{"compound": "cadmium diiodide (CdI₂)", "system": "Ga-for-Cd substitution (GaCd) in a sheet, 1-in-12 replacement", "method": "HSE06 hybrid DFT", "ionization potential (IP) [eV]": 5.83}
{"compound": "(11-20) ZnHgTe₂ surface", "space_group": "R3m", "system": "4.5 Å thin film", "method": "PBE+U", "remark": "doubtful: it includes the strain energy of another functional's geometry", "surface energy [J/m2]": 0.11}
{"compound": "sodium metaniobate (NaNbO₃)", "space_group": "R3c", "method": "GGA-PBEsol", "calculated electronic band gap [eV]": 2.67, "measured": "NaNbO3 (Pbcm): band gap = 3.26 eV"}
{"compound": "1T-platinum(IV) selenide", "space_group": "P-3m1", "system": "sheet, 3L", "method": "optB88-vdW", "conduction band minimum below the vacuum level [eV]": 4.90}
{"compound": "(0 1 0) NiCu₄Al₅ surface", "space_group": "Cm", "system": "4.1 Å thin film", "method": "GGA-PBE", "remark": "doubtful", "electronic density of states near the Fermi level (within about 0.2 eV) [states/eV per atom]": 0.436}
{"compound": "β-BiI", "space_group": "C2/m", "method": "GGA-PBEsol", "calculated electronic band gap [eV]": 0.66, "measured": "band gap = 0.12 eV (at 316 K, by angle-resolved photoemission, on a single crystal)"}
{"compound": "(1 1 0) beta1-NiZn surface", "system": "5.7 Å thin film", "method": "GGA-PBEsol", "workfunction [eV]": 4.66}
{"compound": "Cd2HgS3", "space_group": "Cm", "system": "Cl substituting for S (next to 2 Cd and 2 Hg), 1 in 15", "method": "MACE-MPA-0 (machine-learned potential)", "energy of substitution [eV]": -0.58}
{"compound": "LiIn", "space_group": "Pm-3m", "system": "neutral Li vacancy, 32-atom cell, Li-rich", "method": "DFT-LDA", "remark": "doubtful: it includes the strain energy of another functional's geometry", "ΔEf [eV]": 1.00}
{"compound": "(11-20) CoAl₃ surface", "space_group": "R-3m", "system": "4.2 Å thin film", "method": "DFT-LDA", "remark": "doubtful: it includes the strain energy of another functional's geometry", "surface energy [J/m2]": 1.80}
{"compound": "(0 1 0) γ-YPS surface", "space_group": "P2₁/c", "system": "10.8 Å thin film", "method": "GGA-PBEsol", "surface energy [J/m2]": 1.08}
{"compound": "Li2PtOsO6", "space_group": "R-3", "system": "neutral Pt vacancy, 40-atom cell, from the pure elements", "method": "GGA-PBEsol", "remark": "doubtful: it includes the strain energy of another functional's geometry", "ΔEf [eV]": 0.87}
{"compound": "(0 1 0) HfTiN surface", "space_group": "Pmn2₁", "system": "10.3 Å thin film", "method": "GGA-PBEsol", "mean nearest-neighbour (NN) spacing [angstrom]": 2.116, "film thickness t from the outermost nuclear positions [angstrom]": 9.221, "separation of the closest pair of atoms [angstrom]": 2.083}
{"compound": "hexagonal GeSb4Te7", "space_group": "P-3m1", "system": "Ti substituting for Sb (site 2 of 2), 1 in 12", "method": "rev-vdW-DF2", "total spin moment per cell [Bohr magnetons]": 0.966, "largest single-site spin moment (m_max) [Bohr magnetons]": 0.781}
{"compound": "Hf₃ZrSe₈", "space_group": "P2/m", "system": "neutral Se vacancy defect (VSe) (site 4 of 4), 24-atom supercell, referenced to the pure elements", "method": "PBE+D3(BJ)", "ΔEf [eV]": 3.81}
{"compound": "silicon(IV) oxide (SiO₂)", "space_group": "C2", "system": "neutral O vacancy defect (VO) (site 5 of 5), 24-atom cell, O-rich growth conditions", "method": "GGA-PBE", "remark": "doubtful", "ΔEf [eV]": 5.14}
{"compound": "Li₂AlBS₄", "space_group": "I-4", "method": "GGA-PBEsol", "ΔHf [eV atom⁻¹]": -1.04}
{"compound": "(0 0 1) Ruddlesden-Popper barium orthoplumbate surface", "system": "20.1 Å thin film", "method": "GGA-PBEsol", "remark": "doubtful: it includes the strain energy of another functional's geometry", "surface energy [J/m2]": 0.62}
{"compound": "Ta₂Nb₂CN₃", "space_group": "P3m1", "system": "neutral Ta vacancy defect (VTa) (next to 6 N), 32-atom supercell, referenced to the pure elements", "method": "GGA-PBE", "ΔEf [eV]": 3.44}
{"compound": "(1 0 0) PtHgPb₄ surface", "space_group": "I422", "system": "7.6 Å thin film", "method": "r2SCAN meta-GGA", "remark": "doubtful: it includes the strain energy of another functional's geometry", "surface energy [J/m2]": 0.39}
{"compound": "BiSbSTe₂", "space_group": "R3m", "system": "sheet, 2L", "method": "DFT-LDA", "energy of cleavage [J/m2]": 0.45}
{"compound": "SnSi3", "space_group": "R-3m", "system": "neutral Sn interstitial, 32-atom cell, Sn-rich", "method": "GGA-PBEsol", "ΔEf [eV]": 2.72}
{"compound": "Al₂PAs", "space_group": "P-4m2", "method": "PBE0", "calculated largest energy gap near the Fermi level [eV]": 2.944, "calculated electronic gap between occupied and empty levels [eV]": 2.944}
{"compound": "SrBi₂O₆", "space_group": "P-31m", "method": "BLYP+D4", "volume [A^3/atom]": 16.2, "measured": "volume = 15.77 Å³/atom (diffraction)"}